PBE+D3 predicts that neutral v$_{\mathrm{O}}$ (3-fold site) in Au$_{2}$ZnSiO$_{4}$ [P$\bar{3}$m1, trigonal] (periodic cell with 32 atoms) (remark: doubtful) has a density of states within about 0.4 eV of the Fermi energy of 0.569 states/eV per atom.

WC predicts that a neutral Mo vacancy in α-MoB2 [P6/mmm] (24-atom cell) has a density of states within about 0.4 eV of the Fermi energy of 0.459 states/eV per atom.

PBEsol gives Cd substituting for Pd in Pd [Fm-3m] (1 in 27) (remark: doubtful) a density of states within about 0.4 eV of the Fermi energy of 1.425 states/eV per atom.

r2SCAN+D3(BJ) gives Y$_{\mathrm{Hf}}$ (6-fold site) in Hf$_{2}$S$_{2}$SeTe [P3m1, trigonal] (on 1 of 8 sublattice sites) a density of states within about 0.4 eV of the Fermi energy of 0.205 states/eV per atom.

PBEsol gives La$_{3}$InN [P4/mmm, tetragonal] (-1.2% biaxial strain in the (001) plane) a density of states within about 0.4 eV of the Fermi energy of 0.551 states/eV per atom.

PBEsol predicts that ZrTa$_{7}$C$_{8}$ [P2/m, monoclinic] has a density of states within about 0.4 eV of the Fermi energy of 0.310 states/eV per atom.

r2SCAN predicts that a neutral Zn-on-Hf antisite in C15 HfZn2 [Fd-3m] (24-atom cell) has a density of states within about 0.4 eV of the Fermi energy of 0.659 states/eV per atom.

PBEsol gives SrCo$_{2}$As$_{2}$ [I4/mmm, tetragonal] a density of states within about 0.4 eV of the Fermi energy of 0.741 states/eV per atom, a spin polarization near the Fermi level of 15.49 % and a maximum local spin moment of 0.466 Bohr magnetons.

PBE+D3(BJ) gives neutral v$_{\mathrm{Mg}}$ (next to 9 Mg and 3 Pb) in Mg$_{5}$Pb [R32, rhombohedral] (periodic cell with 24 atoms) (remark: doubtful) a density of states within about 0.4 eV of the Fermi energy of 0.446 states/eV per atom.

SCAN predicts that In$_{\mathrm{Si}}$ in NbSiAs [P4/nmm, tetragonal] (on 1 of 8 sublattice sites) has a density of states within about 0.4 eV of the Fermi energy of 0.245 states/eV per atom.

vdW-DF-cx gives a neutral Ti vacancy in 1T-TiS2 [P-3m1] (under +1.5% of biaxial strain in the (0001) plane, 27-atom cell) a density of states within about 0.4 eV of the Fermi energy of 0.397 states/eV per atom.

PBE predicts that neutral H$_{\mathrm{i}}$ in TiMn$_{2}$B$_{6}$ [R$\bar{3}$m, rhombohedral] (periodic cell with 36 atoms) has a density of states within about 0.4 eV of the Fermi energy of 0.442 states/eV per atom, a spin polarization near the Fermi level of 1.52 %, a total spin magnetic moment of the cell of 14.54 Bohr magnetons and a maximum local spin moment of 1.895 Bohr magnetons.

rev-vdW-DF2 predicts that Zr$_{2}$WTiSe$_{8}$ [C2/m, monoclinic] has a density of states within about 0.4 eV of the Fermi energy of 0.452 states/eV per atom.

r2SCAN+D3(BJ) gives C$_{2}$As$_{2}$Te [P$\bar{3}$m1, trigonal] a density of states within about 0.4 eV of the Fermi energy of 0.228 states/eV per atom.

r2SCAN+SOC predicts that ordered Hf$_{0.6}$Zr$_{0.4}$N [R$\bar{3}$m, rhombohedral] has a density of states within about 0.4 eV of the Fermi energy of 0.294 states/eV per atom.

PBEsol predicts that HgBa$_{2}$CuO$_{4}$ [P4/mmm, tetragonal] (remark: doubtful) has a density of states within about 0.4 eV of the Fermi energy of 0.099 states/eV per atom.

PBE gives LaIn$_{3}$ [Pm$\bar{3}$m, cubic] a density of states within about 0.4 eV of the Fermi energy of 0.494 states/eV per atom.

PBE gives AlFeCo2 [P4/mmm] a density of states within about 0.4 eV of the Fermi energy of 0.481 states/eV per atom, a spin polarization near the Fermi level of -1.87 % and a maximum local spin moment of 2.768 Bohr magnetons. As measured, CoFe0.5Al0.5 (Pm-3m) has an ordered moment of 2.68 μB (film, 10 nm, for Fe, 300 K, XMCD sum rules).

r2SCAN gives TaW$_{3}$Se$_{4}$Te$_{4}$ [P3m1, trigonal] a density of states within about 0.4 eV of the Fermi energy of 0.207 states/eV per atom.

PBE gives Cr4GaAlC2 [P-6m2] a density of states within about 0.4 eV of the Fermi energy of 0.905 states/eV per atom.

PBEsol predicts that Ta$_{\mathrm{Nb}}$ (site 1 of 2) in Nb$_{2}$VN$_{3}$ [P$\bar{6}$m2, hexagonal] (25% Ta-doped) has a density of states within about 0.4 eV of the Fermi energy of 0.193 states/eV per atom.

MS2 gives S$_{\mathrm{N}}$ in Ga$_{2}$NAs [R3m, rhombohedral] (25% S-doped) a density of states within about 0.4 eV of the Fermi energy of 0.148 states/eV per atom.

r2SCAN+SOC predicts that neutral Th$_{\mathrm{Al}}$ in ThAl$_{4}$C$_{4}$ [I4/m, tetragonal] (periodic cell with 27 atoms) has a density of states within about 0.4 eV of the Fermi energy of 0.102 states/eV per atom.

AM05 predicts that Ba$_{\mathrm{La}}$ in LaAl$_{6}$ [P4/nbm, tetragonal] (on 1 of 4 sublattice sites) has a density of states within about 0.4 eV of the Fermi energy of 0.303 states/eV per atom.